- rhombohedral PbCdSeTe [R3m], (11-20) surface plane, 6.5 Å slab: DFT (PBE) electron affinity χ 3.34 eV
- rhombohedral InGaS2 [R3m], 2D sheet, layer count 1: DFT (PBEsol) (remark: doubtful) electron affinity χ 4.59 eV
- trigonal MgZnO2 [P3m1], (11-20) surface plane, 8.2 Å slab: DFT (PBEsol) electron affinity χ 3.84 eV
- monoclinic Sn2GeSe6 [C2/m], 2D sheet, 2 layers thick: PBE+D3(BJ) electron affinity χ 5.50 eV
- tetragonal ZnSn3O4 [I4mm], 2D sheet, 2 layers thick: PBE+D3(BJ) (remark: doubtful) electron affinity χ 3.43 eV
- beta-germanium(IV) nitride [P63/m], (0001) surface plane, 6.2 Å slab: hybrid DFT (HSE06) electron affinity χ 4.85 eV
- BiSb3Te6, 2D sheet: DFT (LDA) electron affinity χ 4.49 eV
- CdHgAsI [R3m], (11-20) surface, 4.4 Å film: vdW-DF-cx electron affinity χ 2.85 eV
- hexagonal Li3P [P63/mmc], (11-20) surface, 6.3 Å film: DFT (r2SCAN) electron affinity χ 2.90 eV
- ZrS2 [P21/c], (010) surface, 12.7 Å film: DFT (r2SCAN) electron affinity χ 3.21 eV
- monoclinic Ga3SeS2 [C2/m], 2D sheet, 2 layers thick: PBE+D3(BJ) electron affinity χ 3.94 eV
- α-lead difluoride, (010) surface plane, 3.9 Å slab: LAK electron affinity χ 2.11 eV
- MoSTe, neutral vacancy on the sulfur sublattice (VS) in a sheet, with +1% equibiaxial in-plane strain applied to a 36-atom cell: DFT (PBE) (remark: doubtful) electron affinity χ 3.70 eV
- orthorhombic AlGa2N3 [Fmm2], 2D sheet, 2 layers thick: PBEsol0 electron affinity χ 2.43 eV
- Hg2SeTe [P3m1], (11-20) surface, 4.6 Å film: DFT (PBE) electron affinity χ 3.90 eV
- rhombohedral CdInAlO4 [R3m], (11-20) surface plane, 6.6 Å slab: PBE+D3 electron affinity χ 4.79 eV
- AlN, (110) film, about 11 Å thick, with B for the outermost Al: PW91 electron affinity χ 5.21 eV
- rhombohedral InGa2Al2Sb5 [R3m], (11-20) surface plane, 6.6 Å slab: DFT (PBE) electron affinity χ 4.54 eV
- KCaCO3F [P-6m2], (11-20) surface, 7.7 Å film: HSE06@PBE electron affinity χ 1.59 eV
- GaAlN2, (11-20) film, about 8 Å thick, with In for the outermost Ga: HSE06@PBE electron affinity χ 3.69 eV
- orthorhombic zirconium nitride bromide (ZrNBr) [Pmmn], 2D sheet, layer count 1: PBE+D2 electron affinity χ 4.56 eV
- 2H-MoTe2 [P63/mmc], sheet, 2 layers: rev-vdW-DF2 electron affinity χ 4.08 eV [experiment: MoTe2 (P63/mmc): electron affinity = 4.14 eV (film, 5.6 nm, UPS valence edge combined with the Tauc gap)]
- α-cristobalite SiO2 [P41212], (001) surface, 15.8 Å film: DFT (r2SCAN) electron affinity χ 3.86 eV [experiment: SiO2 (amorphous): electron affinity = 0.9 eV (300 K, approximate)]
- trigonal GaAl2PAs2 [P3m1], (11-20) surface plane, 5.9 Å slab: HSE06@PBE electron affinity χ 4.81 eV